DFT results

W2MoSiC4 (space group P3m1) (P3m1 order with 30% unlike pairs) was studied in PET-MAD-S 1.6 (machine-learned potential), where its volume per atom equals 12 Å^3/atom. Within PBEsol, SrLaPt2P2 (space group No. 164) is found to have a volume per atom of 21 Å^3/atom. Within PBEsol, AgCuSnTe3 (space group No. 11) (+0.8% strain applied along the [100] axis) is found to have a volume per atom of 25 Å^3/atom. Within PET-OMat-S (machine-learned potential), Mg2Hg5S5Se2 (space group No. 8) is found to have a volume per atom of 27 Å^3/atom. Within r²SCAN, Pb6S5 (space group C2/m) is found to have a volume per atom of 28 Å^3/atom. BaPdSb (space group No. 194) was studied in r²SCAN, where its volume per atom equals 30 Å^3/atom. Within HSE06, Li2LaYS4 (space group No. 119) is found to have a volume per atom of 22 Å^3/atom. Within PBEsol, WTa6 (space group No. 139) is found to have a volume per atom of 17 Å^3/atom. BaZn2O3 (space group No. 65) was studied in PBEsol, where its volume per atom equals 15 Å^3/atom. Within r²SCAN, Y5LiIn4 (space group No. 123) (at p = 4 GPa) is found to have a volume per atom of 25 Å^3/atom. Within LAK, YScGaN3 (space group No. 44) is found to have a volume per atom of 12 Å^3/atom. Within PET-OMAD-S (machine-learned potential), Zr4TaC4 (space group No. 87) is found to have a volume per atom of 14 Å^3/atom. Within HSE06+D3, CdSn3O4 (space group No. 107) is found to have a volume per atom of 17 Å^3/atom. NaLi2AcBi2 (space group No. 164) was studied in SCAN, where its volume per atom equals 27 Å^3/atom. Experiment gives SiSe2 (Ibam) a volume of 28.28 Å³/atom (diffraction). Within r2SCAN+rVV10, SiSe2 (space group No. 164) is found to have a volume per atom of 22 Å^3/atom. Within r²SCAN, CuAlTe2 (space group I-42d) (-0.75% uniaxial strain along [001]) is found to have a volume per atom of 27 Å^3/atom. Within r²SCAN, Li3PSe4 (space group Pmn21) (-2.4% biaxial strain in the (010) plane) is found to have a volume per atom of 23 Å^3/atom. Experimentally, IrGe (Pnma) has a volume of 15.37 Å³/atom (diffraction). Within r²SCAN, IrGe (space group No. 62) is found to have a volume per atom of 16 Å^3/atom. Within r2SCAN+rVV10, SnAs4Se7 (space group No. 164) is found to have a volume per atom of 24 Å^3/atom. Within HSE06, Rb3RhH6 (space group No. 225) (at p = 6 GPa) is found to have a volume per atom of 14 Å^3/atom. Experiment gives ZrGeO4 (I41/a) a volume of 10.41 Å³/atom (diffraction). Within rigid-ion Morse (force field), ZrGeO4 (space group Cmmm) is found to have a volume per atom of 11 Å^3/atom. Within r²SCAN, Ag2Cu4Al (space group Imm2) is found to have a volume per atom of 14 Å^3/atom. Within HSE06, HfMo6P4 (space group No. 187) (at p = 1.5 GPa) is found to have a volume per atom of 14 Å^3/atom. Within mBEEF, Ca2NiPtO6 (space group No. 164) is found to have a volume per atom of 12 Å^3/atom.